| Crystal | Symmetry | Case | Theory | Remark | Calculated minimum direct band gap [eV] | experiment |
|---|---|---|---|---|---|---|
| In2GaPAs2 | P3m1 | (11-20) surface, 8.4 Å film | GGA-PBEsol | - | 1.016 | - |
| CdCl2 (cadmium chloride) | R-3m | - | HSE06@PBE | - | 5.012 | band gap 6.4 eV (single crystal, near-normal-incidence reflectance) |
| CoIrCl6 | C2 | nanosheet, 1L | HSE | - | 2.589 | - |
| GeS (germanium monosulfide) | R3m | (11-20) face, 11.3-Å-thick slab | HSEsol | doubtful: the cells may differ in a second way, such as a distortion that only some of them made, so their differences needn't come from the stated change | 1.194 | bulk GeS (Pnma): smallest direct gap 1.6 eV (single crystal, room-temperature absorption) |
| GeSi2N4 (010) | P21/m | 7.4-Å-thick slab | DFT-LDA | - | 0.953 | - |
| Zn5Se4Te | I-4m2 | - | GGA-PBEsol | - | 0.993 | - |
| HPbOBr | Pnma | (100) surface, 10.9 Å film | HSE06@PBE | - | 3.916 | - |
| HfZrSe4 | C2/m | - | DFT-LDA | doubtful: the gap is so narrow that the bands may be crossed or inverted | 0.044 | - |
| BiAlS3 | P3m1 | nanosheet, 3 ML | PBE+D4 | doubtful: the gap is so narrow that the bands may be crossed or inverted | 0.423 | - |
| In5NP3As (010) | Imm2 | 6.1-Å-thick slab | HSE | - | 0.697 | - |
| BiTeI (bismuth telluroiodide) | P3m1 | nanosheet, 2 ML | HSE06@PBE | - | 1.899 | bulk BiTeI (P-3m1): band gap 0.38 eV |
| Pb3Sn2SSe4 (11-20) | R3m | 4.2-Å-thick slab | HSE | - | 1.894 | - |
| BiSbSeTe2 | P2/m | - | HSE | - | 0.458 | - |
| rock-salt rubidium chloride (001) | Fm-3m | 9.8-Å-thick slab | PBE0@PBE | - | 6.780 | bulk RbCl (NaCl type, Fm-3m): band gap 8.2 eV |
| AlBr3 (aluminum bromide) | C2/m | nanosheet, 2 ML | HSE06@PBE | - | 5.083 | - |
| rock-salt yttrium nitride (001) | Fm-3m | 7.4-Å-thick slab | HSE06@PBE | - | 1.480 | bulk YN (Fm-3m): smallest direct gap 1.45 eV (powder, optical absorption edge) |
| HgZnS2 (11-20) | R3m | 5.9-Å-thick slab | HSE06@PBE | - | 2.534 | - |
| argutite (germanium dioxide) | - | (100) face, 9.0-Å-thick slab | HSE06@PBE | - | 3.600 | bulk GeO2 (rutile, P42/mnm): band gap 4.68 eV (10 K, optical absorption) |
| Pb5S3SeTe (11-20) | R3m | 8.6-Å-thick slab | GGA-PBE | - | 1.205 | - |
| alpha-cristobalite silica (001) | - | 5.3-Å-thick slab | HSE06@PBE | - | 5.309 | bulk SiO2 (P42/mnm): optical gap 8.75 eV (single crystal, 290 K, optical absorption threshold) |
| ZnTiAs2S8 | C2 | nanosheet, 1L | DFT-LDA | - | 0.382 | - |
| ZrHfO4 (001) | P2/c | 5.3-Å-thick slab | HSE06@PBE | - | 5.532 | - |
| rutile tin dioxide (100) | - | 4.8-Å-thick slab | RPBE | - | 1.565 | SnO2 (P42/mnm): band gap 3.6 eV (n-type) |
| karrooite (MgTi2O5) | Cmcm | - | LDA+U | - | 3.234 | band gap 3.4 eV (pseudobrookite) |
| AgGaO2 (silver gallium oxide) | I-42d | (110) face, 7.2-Å-thick slab | GGA-PBEsol | - | 0.876 | bulk AgGaO2 (Pna21): band gap 2.2 eV (powder) |
| Ge2STe | Cm | - | HSE | - | 1.061 | - |
| RbSrCO3F | P-6m2 | - | r²SCAN+D3(BJ) | - | 4.809 | - |
| AlBN2 (010) | Pmc21 | 15.0-Å-thick slab | HSE06@PBE | - | 3.339 | - |
| C | Fd-3m | - | PBE0@PBE | - | 7.604 | smallest direct gap 7.3 eV (ultraviolet reflectance with Kramers-Kronig analysis) |
| wurtzite SiGe (11-20) | P63mc | hydrogen-terminated film, 7.8 Å thick | DFT-LDA | - | 2.032 | - |
| 24H-cadmium iodide | - | nanosheet, 4 ML | PBE+D3(BJ) | - | 2.456 | CdI2 (P63mc): smallest direct gap 3.8 eV (at an unstated temperature, by optical reflectivity, on a single crystal) |
| GaAs | - | (110) film, about 10 Å thick, with Sb for the outermost As | HSE06@PBE | - | 1.183 | - |